First-principles data

Y$_{2}$NAs (space group P3m1) | PBE0 | calculated energy band gap 2.51 eV
T′-Pr$_{2}$CuO$_{4}$ (space group I4/mmm), external pressure of 10 GPa | PBE | volume 12.6 A^3/atom; vs observed: Pr2CuO4 (I4/mmm) at ambient pressure: volume 13.69 Å³/atom (diffraction)